DFT results

chalcopyrite CaGeN2, antimony at the germanium position (Sb_Ge), substituted fraction x = 1/8 by PBE+D3(BJ) (remark: doubtful: it includes the strain energy of another functional's geometry) → substitution energy 2.8 eV
NbTaO5 (Pm), hafnium at the tantalum position (Hf_Ta), substituted fraction x = 1/4 by HSEsol → theoretical largest Eg near the Fermi energy 2.862 eV, theoretical gap between the highest occupied and lowest unoccupied levels 0.000 eV
KNaNb2O6 (R3) by SevenNet-l3i5 (machine-learned potential) → shear sound speed (polycrystalline) 2.283 km s⁻¹, Debye temperature from elastic wave velocities 324.5 K [experimental value: KNaNb2O6 (alloy, Amm2): Debye temperature = 513.1 K (from elastic constants, ultrasonic interferometry at 2.7-10.8 GPa)]
SrCsCl3 (Cm) by rev-vdW-DF2 (remark: doubtful) → theoretical Eg 4.9 eV
WMoSe2Te2 (P-6m2), V substituting for W, 1 in 4 by rev-vdW-DF2 → substitution energy -0.5 eV
SnPbO2 (P4mm), isolated sheet, 1 layer thick by DFT (LDA) (remark: doubtful) → E_vac − E_CBM 3.4 eV
Zn3MgO4 (R3m), (11-20) slab, film thickness 6.4 Å by HSEsol → theoretical smallest valence-to-conduction band gap at the same k-point 3.282 eV [experimental value: Mg0.25Zn0.75O (alloy, wurtzite, P63mc): band gap = 3.8 eV (film, 300 K, optical absorption)]
MgCO3 (Pnma) by DFT (LDA) (remark: doubtful: it includes the strain energy of another functional's geometry) → E_form -2.3 eV atom⁻¹ [experimental value: MgCO3 (R-3c): formation enthalpy = -1095.8 kJ/mol (298 K)]
Cs2FeCdC6N6 (Fm-3m), neutral C-on-N antisite, 32-atom cell by DFT-PBE → average outward movement of the atoms coordinating the defect site 0.061 Å, maximum atomic displacement in the host lattice 0.188 Å
B2 RhMn by DFT (LDA) → net magnetization 2.0 μB per atom
HgCdSSe (P3m1), (11-20) slab, film thickness 8.4 Å by MACE-MPA-0 (machine-learned potential) → γ_surf 0.2 J m⁻²
CuAl (P-6m2) by DFT-PBEsol → E_form -0.1 eV atom⁻¹ [experimental value: CuAl (C2/m): formation enthalpy = -9.8 kcal/mol (298 K)]
GaInSb2 (Cm), (010) slab, film thickness 11.6 Å by MACE-MPA-0 (machine-learned potential) → γ_surf 0.3 J m⁻²
Ag2BrCl (P4/mmm) by DFT-r2SCAN → theoretical Eg 1.2 eV
Sn2SiGeO8 (Immm), neutral O vacancy (next to 1 Ge, 1 Si and 1 Sn), 24-atom cell, from the pure elements by DFT (LDA) (remark: doubtful: it includes the strain energy of another functional's geometry) → E_f 4.5 eV
PtTe2 (P-3m1), neutral antisite tellurium on the platinum sublattice (Te_Pt), calculated in a cell of 27 atoms by LAK → electronic DOS in a window of about ±0.4 eV centered on the Fermi energy 0.395 states/eV per atom
NiAs-type AlP, tellurium at the phosphorus position (Te_P), -0.5% biaxial strain in the (0001) plane, 1/36 doping by DFT-r2SCAN (remark: doubtful) → electronic DOS in a window of about ±0.4 eV centered on the Fermi energy 0.110 states/eV per atom
HfCdO3 (R32) by MACE-MPA-0 (machine-learned potential) → V/N 14 Å³/atom
YGa2, (11-20) film, about 13 Å thick, with Li for the outermost Ga by DFT-PBE → mean distance to the closest neighbouring atom 2.697 Å, out-of-plane distance between the outermost atoms 11.61 Å, distance from a substituted site to the nearest host atom in the film 2.718 Å
Sn2Mo (P6_222), (0001) slab, film thickness 12.3 Å by optB88-vdW → work function 4.4 eV
InSc3Y2N6 (C2/m), neutral antisite indium on the yttrium sublattice (In_Y), 24-atom simulation cell, with respect to the elemental phases by DFT-r2SCAN → E_f 4.1 eV
Cu3AgCo (Imm2), (010) slab, film thickness 3.7 Å by DFT-PBE → γ_surf 1.4 J m⁻²
LaPdGa3 (I-4m2), neutral Pd vacancy, 25-atom cell by DFT (LDA) → average outward movement of the atoms coordinating the defect site -0.012 Å, maximum atomic displacement in the host lattice 0.237 Å
In2O3, film, in (0001) orientation,, approximately 10 Å thick by DFT (LDA) → E_vac − E_CBM 5.6 eV